DFT results

When Ti2PbBaO6 [Pmm2, #25] (+1.5% shear deformation between [001] and [010]) is calculated with PW91, the theoretical bandgap energy is 2.04 eV. We ran PET-OMAD-S (machine-learned potential) on GaIn2P2As [P3m1, #156] (+2% (10-10) biaxial strain) and found that its atomic volume is 25.2 Å^3/atom. We ran PBE on AlIrRuTi [P4mm, #99] (+2.4% (110) biaxial strain) and found that its E(ε) − E(0) is 19.99 meV atom⁻¹ and its mean in-plane normal stress in the tension-positive convention is 8.984 GPa. When Mo2WN3 [Cmc21, #36] (at 2.5 GPa) is calculated with WC, the density of states within about 0.4 eV of the Fermi energy is 0.464 states/eV per atom. When Zn2RuSc [Fm-3m, #225] is calculated with SevenNet-0 (machine-learned potential) (remark: without LO-TO splitting), the highest phonon wavenumber at q = 0 (without LO–TO splitting) is 196 cm⁻¹. We ran PBE on half-Heusler PdScSb (+0.75% (110) biaxial strain) and found that its theoretical bandgap energy is 0.25 eV. In the lab, unstrained PdScSb (F-43m) shows a band gap of 0.23 eV. When GeSi2N4 [P21/m, #11] is calculated with HSE06@PBE, the theoretical bandgap energy is 4.86 eV. When Al3Cu2Ni [P4/mmm, #123] is calculated with PBEsol, the crystallographic density Dx is 5.921 g/cc, the average nearest-neighbour interatomic distance is 2.514 Å, the unit cell dimension a is 2.903 Å, the cell length c is 8.876 Å and the average Ni-site bond length (8 nearest neighbors) is 2.478 Å. When KSbS2 [C2/c] is calculated with r2SCAN, the theoretical smallest direct gap is 1.901 eV. Experiment gives it a band gap of 1.67 eV (polycrystal, 300 K, database entry flagged as not calculated). When β-Si3N4 is calculated with non-SCC DFTB (tight binding), the Voigt–Reuss–Hill shear modulus is 106.3 GPa, the Young's modulus (Voigt–Reuss–Hill average) is 286.6 GPa, the second-order elastic constant C11 is 457.5 GPa, the second-order elastic constant C12 is 275.1 GPa, the second-order elastic constant C13 is 188.5 GPa and the second-order elastic constant C33 is 622.9 GPa. Experimentally, Si3N4 (P63/m) has a shear modulus of 126 GPa (β, ceramic, isotropic polycrystal), a Young's modulus of 310 GPa (ceramic, hot-pressed, Si3N4 > 95%), a C11 of 433 GPa (β, single crystal), a C12 of 195 GPa (β, single crystal), a C13 of 127 GPa (β, single crystal) and a C33 of 600 GPa (β, single crystal, single-crystal grains in sintered ceramic). When ScAlN2 [P3m1] (-3% biaxial strain in the (0001) plane) is calculated with PBE, the ε(0) is 11.3. When CoGa2O4 [Fd-3m] (-1% uniaxial strain along [110]) is calculated with revPBE, the largest on-site spin moment is 2.613 Bohr magnetons.